GeLa$_2$MgO$_6$(1$\bar{1}$0) slab (P$\bar{1}$, triclinic) by r2SCAN → surface energy per unit area 1.37 J/m2
211 MAX phase chromium aluminium carbide by r2SCAN → shear modulus G 134 GPa, Young's modulus (Y) 317 GPa [experiment: shear modulus = 121 GPa (ceramic), Young's modulus = 288 GPa (211 MAX phase)]
K3LiGe2Si2 (Pnma) by r2SCAN → V/N 28.8 Å³/atom
Co$_3$H(0001) slab (P6$_3$/mmc, hexagonal) by r2SCAN → WF 4.77 eV
BaSi$_2$Y$_3$ (Imm2, orthorhombic) by r2SCAN (remark: the magnetic order is undecided) → net magnetization 0.20 μB per atom
F$_7$LaRu (Pna2$_1$, orthorhombic) by r2SCAN+rVV10 (remark: the magnetic order is undecided) → net magnetization 0.22 μB per atom
TiGeRuO6 (Pmn21) by r2SCAN → V/N 10.2 Å³/atom
CrVTe4 (P2/m) by r2SCAN+rVV10 → max. atomic moment 3.07 Bohr magnetons, μ$_{0M}$ 0.38 T, spin polarization ratio at the Fermi energy (absolute value) 73 %, energy change from FM to the most stable non-FM ordering 8 meV per magnetic atom
ErMnGa (Pnma) by r2SCAN (remark: 4f moments left out) → max. atomic moment 3.86 Bohr magnetons, μ$_{0M}$ 0.00 T, spin polarization ratio at the Fermi energy (absolute value) 0.00 %, energy change from FM to the most stable non-FM ordering -79 meV per magnetic atom
CMnV$_2$ (P6$_3$/mmc, hexagonal) by r2SCAN → ΔH$_f$ -0.34 eV per atom
TiTaO4 (P-1) by r2SCAN+U → ΔH$_f$ -3.21 eV per atom
Lu$_2$O$_5$Sr$_2$ (Cmcm, orthorhombic) by r2SCAN → theoretical bandgap 3.74 eV
orthorhombic barium silicide by a fit to the RPA's screening (on r2SCAN's bands) → range-separation parameter of the model dielectric function 1.15 Å⁻¹
Ba3MoOSe4 (Cm) by r2SCAN → max. atomic moment 1.87 Bohr magnetons, μ$_{0M}$ 0.00 T
Ge$_2$Mn$_5$NiTi$_4$ (Amm2, orthorhombic) by r2SCAN → shear modulus G 96 GPa, Young's modulus (Y) 221 GPa
Ag$_2$CrSi (P4/nmm, tetragonal) by r2SCAN → V/N 14.6 Å³/atom
CMoSr (Pmmn, orthorhombic) by r2SCAN → D$_{calc}$ 4.83 g/cm^3, energy relative to competing phases 52 meV/atom, energy of cohesion 5.08 eV per atom, DOS at the Fermi level 0.45 per eV per atom
Cu$_3$O$_4$Zn (Cm, monoclinic) by r2SCAN → ΔH$_f$ -0.95 eV per atom
Zn3FeO4 (Pm) by r2SCAN+U → theoretical minimum direct band gap 0.23 eV
Al$_2$Fe$_6$ScTi$_2$Y (Pm, monoclinic) by r2SCAN → ΔH$_f$ -0.19 eV per atom
KCuS (P63/mmc) by r2SCAN+rVV10 → K$_0$ 50 GPa
Ca5MgFe4(CO2)2(CO3)12 (P-1) by r2SCAN+U → shear modulus G 19 GPa, Young's modulus (Y) 48 GPa
Pb2F3 (P21/m) by r2SCAN+rVV10 → net magnetization 0.00 μB per atom
Bi$_2$O$_3$ (bismuth sesquioxide) (P$\bar{3}$m1, trigonal) by r2SCAN → V/N 15.3 Å³/atom [experiment: Bi2O3 (P-421c): volume = 16.91 Å³/atom (diffraction)]
MnO$_5$Zn$_4$ (R3m, rhombohedral) by r2SCAN+U → ΔH$_f$ -1.75 eV per atom
AuTaWTe5 (P2/c) by r2SCAN+rVV10 → net magnetization 0.00 μB per atom
Ni6Fe10O21 (P-3) by r2SCAN+U → K$_0$ 200 GPa
B$_2$Os$_5$ScTa$_2$ (P4/mbm, tetragonal) by r2SCAN → V/N 13.5 Å³/atom
AlCu$_3$P$_2$ (R$\bar{3}$m, rhombohedral) by r2SCAN+rVV10 → D$_{calc}$ 5.35 g/cm^3, energy relative to competing phases 247 meV/atom, energy of cohesion 3.93 eV per atom, DOS at the Fermi level 0.36 per eV per atom
Hf$_2$MnN$_5$Ta (Cmc2$_1$, orthorhombic) by r2SCAN → D$_{calc}$ 10.97 g/cm^3, energy relative to competing phases 57 meV/atom, energy of cohesion 6.72 eV per atom, DOS at the Fermi level 0.17 per eV per atom
LaMn2SnBi5 (P4/nmm) by r2SCAN+rVV10 → ΔH$_f$ -0.24 eV per atom
ClCo$_2$F$_3$ (C2/m, monoclinic) by r2SCAN+U+rVV10 → V/N 14.9 Å³/atom